TASK run on BaSe [#225], at the lattice parameters of BaS finished: calculated smallest direct gap = 3.391 eV [experiment: unstrained BaSe (NaCl type, Fm-3m): smallest direct gap = 3.66 eV (single crystal, 2 K, direct gap at X point)]
HSE06@PBE run on Ga5AlN6 [#156] finished: calculated smallest direct gap = 3.208 eV
rev-vdW-DF2 run on cubic CdF2, at the lattice parameters of CaF2 finished: calculated smallest direct gap = 3.353 eV [experiment: unstrained CdF2 (Fm-3m): smallest direct gap = 8.7 eV]
r2SCAN+rVV10 run on Ga3Al4As7 [#160], ordered R3m structure with 29% unlike-atom pairs finished: calculated smallest direct gap = 1.213 eV